First-principles data

At the PET-OMat-S (machine-learned potential) level, Ba2MnFeO6 [P4/mmm] (-1.6% uniaxial strain along [100]) shows an E_strained − E_unstrained of 1.678 meV/atom and a σ (uniaxial, tension positive) of -2.584 GPa.
According to HSE03, a 2D sheet of Sb2Te3 (+3% in-plane biaxial strain) has an ionization energy of 5.31 eV.
At the PBEsol level, AlSb [Cmcm] shows a bulk modulus B_0 of 56 GPa. In the lab, AlSb (F-43m) shows a bulk modulus of 58.17 GPa.
At the PET-OMat-S (machine-learned potential) level, ZrSrC4 [C2/m] shows an atomic volume of 14.2 Å^3/atom.
At the PBEsol level, Cu2IrReP6 [R-3] (under 4 GPa pressure) shows an electronic density of states near the Fermi level (within about 0.2 eV) of 0.442 states/eV per atom.
At the PBEsol level, GaIn2ScO6 [R3] shows an atomic volume of 11.8 Å^3/atom.
At the GFN1-xTB (tight binding) level, WSSe [Cm] (remark: doubtful) shows an electron effective mass of 0.65 m_e.
At the PET-OMAD-S (machine-learned potential) level, cubic Mg2Ge shows a polycrystalline longitudinal sound velocity of 5.526 km/s, a transverse wave speed c_T in a polycrystalline solid of 3.358 km/s and an elastic Debye temperature θ_D of 397.7 K. When Mg2Ge (Fm-3m) is measured, the Debye temperature is 492 K (single crystal, from elastic constants).
At the PBEsol level, MoWO6 [P4/n] (-1.2% equibiaxial strain in (001)) shows an E_strained − E_unstrained of 2.053 meV/atom and a ⟨σ_∥⟩ (tension positive) of -1.929 GPa.
At the PET-OMat-S (machine-learned potential) level, CsCl-type AuCs [Pm-3m] shows an atomic volume of 41.8 Å^3/atom. Measurements on AuCs (Pm-3m) find a volume of 38.71 Å³/atom (diffraction).
At the PBEsol level, Fe2Pt3Ni3 [P4mm] (-1% biaxial strain in the (001) plane) shows a net magnetic moment μ of 1.14 μ_B/atom.
At the LDA level, CdMg3S4 [P-43m] (-4.5% equibiaxial strain in (111)) shows an electron effective mass of 0.23 m_e.
According to PBEsol, SnSi3 [P21/m] has an average distance from the Sn site to its 4 nearest neighbors of 2.632 angstrom.
At the PBE0@PBE level, PbLi8O6 [R-3] (under 2.5 GPa pressure) shows a calculated E_gap of 4.96 eV.
At the r²SCAN+rVV10 level, CdPbO2 [P4mm] (at 1 GPa) shows a calculated minimum direct band gap of 1.855 eV.
At the r2SCAN level, V2CGe MAX phase shows a heat of formation of -0.57 eV/atom.